## (110) thortveitite-type Mn2V2O7 surface, 5.1 Å film
PBE+U results
magnetization M: 0.91 Bohr magnetons per atom

## In3Ga3TeSe5 (Pm)
TPSS results
density of states within about 0.4 eV of the Fermi energy: 0.387 states/eV per atom

## MgZnSSe (P3m1)
DFT (PBEsol) results
E_form: -0.97 eV per atom

## InBP2 (R3m), (11-20) surface, 7.4 Å film
revPBE+D3(BJ) results
electron affinity χ: 4.28 eV

## (110) chalcopyrite MgSiN2 surface, 6.5 Å film
DFT (PBEsol) results
computed minimum vertical band gap: 2.677 eV
lab value: MgSiN2 (Pna21): smallest direct gap = 6.35 eV (film, optical transmittance)

## HfSi2N4 (P21/m)
DFT (PBEsol) results
E_form: -1.28 eV per atom

## HfZrCN (R3m), Vac_Zr (q = 0), 28-atom cell
DFT-LDA results
density of states within about 0.4 eV of the Fermi energy: 0.170 states/eV per atom

## Sc2O2Se (I4/mmm), Vac_O (q = 0), 25-atom cell, from the pure elements
SevenNet-0 (machine-learned potential) results
formation energy: 5.76 eV

## (010) InGa4AlN6 surface (Cm), 9.8 Å film
PBE0@PBE results
computed minimum vertical band gap: 3.584 eV

## Ge2CO2 (I-4m2), two-dimensional (2D) nanosheet, 5 layers
PBE+D3(BJ) results
mean NN distance: 1.846 Å
vertical height h between the lowest and highest atoms: 29.07 Å
mean layer spacing: 6.220 Å

## In3NPAs (Imm2)
DFT (PBEsol) results
computed HOMO-LUMO gap: 0.025 eV

## GaAlN2 (Pmn21), (100) surface, 9.5 Å film
DFT (PBE) results
electron affinity χ: 3.53 eV

## AgBP2S6 (C2), two-dimensional (2D) nanosheet, 2 layers
PW91 results
ionization potential (IP): 5.64 eV

## Ge4STe3 (Pm)
rVV10 results
hole effective mass m_h* harmonically averaged over directions: 0.170 m_e
VRH shear modulus G: 18.60 GPa
E_VRH: 47.05 GPa
highest Gamma-point phonon wavenumber of the calculated cell: 226.6 1/cm
Poisson's ratio from the Hill-averaged bulk and shear moduli: 0.265

## Nb5SiC6 (P31m)
MACE-MPA-0 (machine-learned potential) results
atomic volume: 12.8 Å³/atom

## Rb2SnO2 (P212121)
DFT (PBE) results
lattice parameter a: 5.896 Å
unit cell dimension b: 7.647 Å
cell parameter along the c axis: 11.48 Å
lab value: a = 5.761, b = 7.493, c = 11.167 Å (diffraction, on the paper's own axes)